First-principles data

Calculations on BaAuO4 (P-1) (cell parameters taken from BaCuO4) with DD-r2SCANH yield a calculated band gap of 2.51 eV.
With r2SCAN, we obtain for LaNiO2 (P4/mmm) (-2.4% equibiaxial strain in (001), other strain components zero) a calculated band gap of 0.00 eV.
Calculations on zinc-blende BP (F-43m) (applied [001]–[110] shear of +3%) with RS-DDH yield a calculated band gap of 1.69 eV. Experimentally, unstrained BP (F-43m) has a band gap of 2.0 eV (298 K).
With BEEF-vdW, we obtain for CuPt-ordered InGaP2 (R3m) (ε_biax = +2% in the (10-10) plane) a calculated band gap of 0.27 eV. In the lab, unstrained InGaP2 (CuPt-ordered, R3m) shows a band gap of 1.8 eV (298 K, approximate, spontaneously ordered sample).
With PBEsol, we obtain for LaRu2GeP (I4mm) (+2% equibiaxial strain in (001), other strain components zero) a calculated band gap of 0.00 eV.
Calculations on Rb3AsSe4 (I-43m) with PBEsol yield a calculated band gap of 1.25 eV.
Calculations on TaMoSi4C6 (P3m1) with rev-vdW-DF2 yield a calculated band gap of 0.00 eV.
Calculations on Ge3Si5 (R3m) (uniaxial [0001] strain of -0.8%) with r2SCAN yield a calculated band gap of 0.66 eV.
Calculations on weberite-type La3TaO7 (Cmcm) (-0.5% uniaxial strain along [100]) with GW (G0W0 from r2SCAN) yield a calculated band gap of 5.38 eV. As measured, unstrained La3TaO7 (orthorhombic weberite, Cmcm) has a band gap of 4.6 eV.
With GLLB-SC, we obtain for BeGaAlTe4 (I-4) (+0.8% biaxial strain in the (001) plane) a calculated band gap of 1.81 eV.
With HSE06, we obtain for ScGa4N5 (I-4m2) (on the lattice of ScAl4N5) a calculated band gap of 3.46 eV.
With r2SCAN, we obtain for Mg3Pt2Au (P4/mmm) (ε_biax = -0.75% in the (110) plane) a calculated band gap of 0.00 eV.
With LDA, we obtain for 4H-SnS2 (P63mc) (applied [1-100]–[11-20] shear of +1.5%) a calculated band gap of 1.14 eV. When unstrained SnS2 (4-layer polytype, P63mc) is measured, the band gap is 2.22 eV (optical absorption).
With DSH, we obtain for SnI2 (R-3m) a calculated band gap of 2.67 eV. In the lab, SnI2 (C2/m) shows an optical gap of 2.57 eV (the direct exciton band, at 13 K, by polarised reflectivity, on a single crystal).
Calculations on KIO3 (R3c) with RS-DDH yield a calculated band gap of 5.14 eV. Experiment gives KIO3 (P1) an optical gap of 4.02 eV (single crystal, 298 K, optical absorption edge).
With BLYP, we obtain for In2CoSn (P63/mmc) a calculated band gap of 0.00 eV.
With r2SCAN, we obtain for Mg2SnHg3Se3Te3 (Cm) a calculated band gap of 0.85 eV.
Calculations on GaAl2As3 (C2221) with CAM-B3LYP yield a calculated band gap of 4.69 eV.
With HSE06, we obtain for SrCuP (P63/mmc) (on the lattice of BaCuP) (remark: doubtful) a calculated band gap of 0.52 eV.
With GW (G0W0 from r2SCAN), we obtain for Ge2SSe3 (Cm) (-3.6% biaxial strain in the (001) plane) a calculated band gap of 2.45 eV.
With DSH, we obtain for Sn3SeS5 (R3) (uniaxial [11-20] strain of -2.25%) a calculated band gap of 2.27 eV.
With HSE06, we obtain for CaAl2C2 (P-3m1) (ε_biax = -3.6% in the (0001) plane) a calculated band gap of 1.58 eV.
Calculations on MgCdS2 (R3m) (at 3 GPa) with r2SCAN yield a calculated band gap of 2.55 eV.
Calculations on RhAsSe (P213) with PBEsol yield a calculated band gap of 0.92 eV.